## wurtzite cadmium sulfide, at 1.5 GPa
PBEsol results
theoretical electronic band gap: 1.14 eV
experiment: CdS (P63mc) at ambient pressure: band gap 2.42 eV

## Al₃Ag (space group Pm3̄m, no. 221)
PBEsol results
remark: without LO-TO splitting
highest Γ-point phonon frequency: 286 cm^-1

## NiCaF₃ (space group Pm3̄m, no. 221)
AM05 results
DOS within ~0.2 eV of EF: 0.371 states/eV per atom
DOS spin polarization near EF: -80.82 %
max. atomic spin moment ms: 1.102 μ_B

## Mg4PbSi (space group P4/mmm)
PBEsol results
bulk modulus B0: 47 GPa

## ZnMgO₂ (space group P4̄m2, no. 115), -2% biaxial strain in the (100) plane
CHGNet 0.3.0 (machine-learned potential) results
atomic volume: 12.1 Å^3/atom

## SnKAs (space group P6₃mc, no. 186)
rev-vdW-DF2 results
ΔEf: -0.42 eV atom⁻¹

## zircon-type LuPO4 (space group I41/amd)
HSE06@PBE results
theoretical electronic band gap: 8.00 eV
experiment: optical gap 8.6 eV (host exciton creation energy)

## AlAg₂Ti (space group P4mm, no. 99)
r2SCAN results
theoretical electronic band gap: 0.00 eV